DFT results

We ran GFN1-xTB (tight binding) on SiGe (P3m1, trigonal) (uniaxial [0001] strain of -1%) (remark: without LO-TO splitting) and found that its highest zone-center phonon frequency is 435 cm⁻¹. As measured, Si0.5Ge0.5 (diamond-type random alloy, Fd-3m) has a highest zone-centre phonon of 490 cm⁻¹ (film, 300 K, Raman scattering). When In4P3N (P-43m, cubic) ((001)-plane biaxial strain: +0.8%) is calculated with GGA-PBE (remark: doubtful), the density of states within about 0.2 eV of the Fermi level is 0.032 states/eV per atom. When Sc2Ge2Te5 (P-3m1, trigonal) ((0001)-plane biaxial strain: +0.8%) is calculated with rev-vdW-DF2, the volume is 28.8 Å³ per atom. We ran SevenNet-l3i5 (machine-learned potential) on ScInSi2O7 (C2) (-2% biaxial strain in the (001) plane) and found that its volume is 11.9 Å³ per atom. We ran r²SCAN on layered perovskite K2La2Ti3O10 ((110)-plane biaxial strain: +1.6%) and found that its calculated smallest direct gap is 2.606 eV. When CsNdO2 (I41/amd) is calculated with GGA-PBE, the net magnetic moment is 0.75 μB per atom. When Al5P4As (I-4, tetragonal) (uniaxial [001] strain of -2.4%) is calculated with GFN1-xTB (tight binding), the energy relative to the unstrained cell is 2.426 meV/atom and the uniaxial stress, positive in tension is -1.457 GPa. When KVH3 (Pm-3m, cubic) is calculated with LDA (VWN), the net magnetic moment is 0.00 μB per atom. We ran vdW-DF on Cd2SSe (R3m, rhombohedral) ((0001)-plane biaxial strain: +1%) and found that its volume is 30.1 Å³ per atom. When Mo2S3Te (Imm2, orthorhombic) is calculated with DFT-LDA, the mean electron effective mass is 0.62 electron masses. When PbSiGe2 (P3m1) is calculated with MACE-MPA-0 (machine-learned potential) (remark: without LO-TO splitting), the highest zone-center phonon frequency is 316 cm⁻¹. When MnFe2Ni3 (P4/mmm, tetragonal) is calculated with MEAM (force field), the shear modulus (Hill average) is 68.02 GPa, the Young's modulus (Hill average) is 180.4 GPa, the elastic constant C11 is 315.9 GPa, the elastic constant C12 is 84.18 GPa, the elastic constant C13 is 114.9 GPa and the elastic constant C33 is 296.2 GPa. We ran vdW-DF2 on Cu2PbO2 (C2/c, monoclinic) and found that its formation energy is -0.93 eV per atom. When a two-dimensional (2D) nanosheet of In2SeS is calculated with PBEsol+SOC (remark: doubtful), the ionization potential is 6.26 eV. When RhCo3Si4 (R3, rhombohedral) ((0001)-plane biaxial strain: +0.8%) is calculated with MACE-MPA-0 (machine-learned potential), the volume is 11.6 Å³ per atom. We ran r²SCAN on dicalcium germanide (P63/mmc, hexagonal) (remark: doubtful: it includes the strain energy of another functional's geometry) and found that its formation energy is -0.65 eV per atom. When CoFe (Pm-3m, cubic) is calculated with DFT-LDA, the volume is 10.6 Å³ per atom. Measurements on it find a volume of 11.66 Å³/atom (diffraction). We ran DFT-LDA on Mn2Fe5NiB4 (Pm, monoclinic) and found that its volume is 8.3 Å³ per atom. We ran GGA-PBEsol on L12 lanthanum tristannide and found that its volume is 26.4 Å³ per atom. In the lab, it shows a volume of 27.17 Å³/atom (diffraction). We ran r²SCAN on Sr3ZrSn2O9 (Pmm2, orthorhombic) (remark: doubtful) and found that its calculated smallest direct gap is 3.068 eV. We ran GGA-PBEsol on Cd2InAs (P63/mmc, hexagonal) (at a pressure of 2 GPa) and found that its volume is 22.9 Å³ per atom. When In2GaPAs2 (Imm2) is calculated with PET-OMat-S (machine-learned potential), the shear modulus (Hill average) is 30.21 GPa and the Young's modulus (Hill average) is 76.56 GPa. We ran PBE+U on GdIr3Ga7 (R-3c, rhombohedral) and found that its net magnetic moment is 0.66 μB per atom. We ran PBEsol+D3(BJ) on Ag2AlGaSe4 (I-4, tetragonal) and found that its formation energy is -0.42 eV per atom. We ran CHGNet 0.3.0 (machine-learned potential) on Mo6O (P-31m, trigonal) and found that its volume is 15.4 Å³ per atom. When CsCu2Cl3 (Cmcm, orthorhombic) ((001)-plane biaxial strain: +0.8%) is calculated with r²SCAN, the mean electron effective mass is 0.43 electron masses. When a two-dimensional (2D) nanosheet of HgGeS2 is calculated with HSE (remark: doubtful), the electron affinity is 5.55 eV. We ran DFT-LDA on GeBiSbS4 (R3m, rhombohedral) and found that its calculated smallest direct gap is 0.368 eV. We ran GGA-PBEsol on LaAg2 (P6/mmm, hexagonal) and found that its density of states within about 0.2 eV of the Fermi level is 0.872 states/eV per atom. We ran vdW-DF-cx on GaAl2As2Sb (P3m1, trigonal) and found that its calculated band gap is 0.00 eV. We ran GGA-PBE on zinc metastannate (C2/m, monoclinic) (remark: doubtful: it includes the strain energy of another functional's geometry) and found that its formation energy is -1.37 eV per atom. We ran vdW-DF-C09 on PdAuSn8 (C222, orthorhombic) (uniaxial [010] strain of -0.8%) (remark: doubtful) and found that its density of states within about 0.2 eV of the Fermi level is 0.407 states/eV per atom.